Computed values

O3Y2(010) (Pccn, orthorhombic), d_slab = 6.1 Å; DFT (PBEsol); calculated band gap 2.67 eV [observed: bulk O3Y2 (Ia-3): band gap 5.5 eV]
PbSeSn4Te4(110) (I4mm, tetragonal), d_slab = 12.8 Å; DFT (r2SCAN); calculated band gap 0.67 eV
SnSSe (P21/m), sheet, 1 layer; DFT-LDA; calculated band gap 0.79 eV [observed: SnSSe (alloy, P-3m1): band gap 1.59 eV (nanostructure, diffuse reflectance)]
B3 OZn(110), d_slab = 9.7 Å; HSE06@PBE; calculated band gap 2.80 eV [observed: bulk OZn (zinc blende, F-43m): band gap 3.27 eV]
MoO6W (Pm, monoclinic), two-dimensional crystal, 2 monolayers; r²SCAN+rVV10; calculated band gap 0.99 eV
Mg2STe(010) (Cm, monoclinic), d_slab = 10.8 Å; hybrid DFT (HSE06); calculated band gap 3.12 eV
Hg3Mg3S5Se (P31m, trigonal); HSE06@PBE; calculated band gap 1.59 eV
As2BeGe(11-20) (R3m, rhombohedral), d_slab = 3.8 Å; DFT-LDA; calculated band gap 0.88 eV
zinc blende SZn(110) (F-43m, cubic), d_slab = 9.6 Å; HSE06@PBE; calculated band gap 3.44 eV [observed: bulk SZn (β, F-43m): band gap 3.6 eV (0 K)]
MoN2W(100) (Pnnm, orthorhombic), d_slab = 9.9 Å; DFT (PBEsol); calculated band gap 0.00 eV
As2Ba2LiPt (Amm2, orthorhombic); DFT (PBEsol); calculated band gap 0.00 eV
B11 AgTi (P4/nmm, tetragonal); DFT (r2SCAN); calculated band gap 0.00 eV
Se4SnV (C2/m, monoclinic); DFT (r2SCAN); calculated band gap 0.00 eV
MoNi4Ti(110) (C2/m, monoclinic), d_slab = 5.0 Å; DFT (PBEsol); calculated band gap 0.00 eV
MoSeTe (P63mc, hexagonal); HSEsol; calculated band gap 1.09 eV
MoSe4W (Pmmn, orthorhombic), two-dimensional crystal, 2 monolayers; HSE06+D3(BJ)-ATM; calculated band gap 1.68 eV [observed: Mo0.5W0.5Se2 (monolayer, P63/mmc): optical gap 1.57 eV (monolayer, 300 K, photoluminescence)]